Computed values

Q: What does DFT-PBEsol give for W<sub>5</sub>Ti<sub>3</sub> (R32) (cell parameters taken from W<sub>5</sub>Mo<sub>3</sub>)?
A: The ⟨d<sub>NN</sub>⟩ is 2.581 Å and the Ti-site bond length averaged over the 14 nearest neighbours is 2.918 Å.

Task: estimate the PET-OMAD-S (machine-learned potential) result for wurtzite zinc oxide (under biaxial strain of -0.5% in the (0001) plane).
Answer: cell volume per atom 12 Å3/atom
When unstrained ZnO (P63mc) is measured, the volume is 11.90 Å³/atom (293 K, diffraction).

Q: What does DFT-HSE06 give for Al<sub>3</sub>NP<sub>2</sub> (P3m1)?
A: The calculated bandgap energy is 0.9 eV.

Q: What does DFT-r2SCAN give for ZrSiC<sub>2</sub> (R3m)?
A: The formation energy from the elements is -0.1 eV/atom.

Task: estimate the DFT-PBEsol result for HfPd<sub>2</sub>Si<sub>2</sub> (I4/mmm).
Answer: calculated density 9.664 g/cm³, ⟨d<sub>NN</sub>⟩ 2.456 Å, unit-cell parameter a 3.885 Å, unit-cell edge length c 10.19 Å and Pd-site bond length averaged over the 4 nearest neighbours 2.408 Å

Task: estimate the DFT-PBE result for In<sub>2</sub>AsN (P-4m2).
Answer: cell volume per atom 22 Å3/atom

Q: What does RPBE give for α-magnesium?
A: The cell volume per atom is 24 Å3/atom.
When Mg (P63/mmc) is measured, the volume is 23.79 Å³/atom (diffraction).

Task: estimate the DFT-r2SCAN result for half-Heusler ZrCoSb.
Answer: average electron effective mass 1.66 m_e

Task: estimate the DFT-r2SCAN result for WGeSi (P4/nmm).
Answer: incompressibility 208 GPa

Task: estimate the PBEsol+D3 result for AlBNAs (R3m) (ε<sub>biax</sub> = +2.4% in the (10-10) plane, all other strains zero).
Answer: E<sub>strain</sub> 16.62 meV atom⁻¹ and average of the two in-plane principal stresses (tension taken as positive) 8.775 GPa

Task: estimate the WC result for hcp scandium.
Answer: cell volume per atom 24 Å3/atom
When it is measured, the volume is 25.00 Å³/atom (diffraction).

Task: estimate the PET-OMat-S (machine-learned potential) result for OsO<sub>2</sub> (osmium dioxide) (P4<sub>2</sub>/mnm) (under biaxial strain of -4.5% in the (110) plane).
Answer: E<sub>strain</sub> 104.3 meV atom⁻¹ and average of the two in-plane principal stresses (tension taken as positive) -36.49 GPa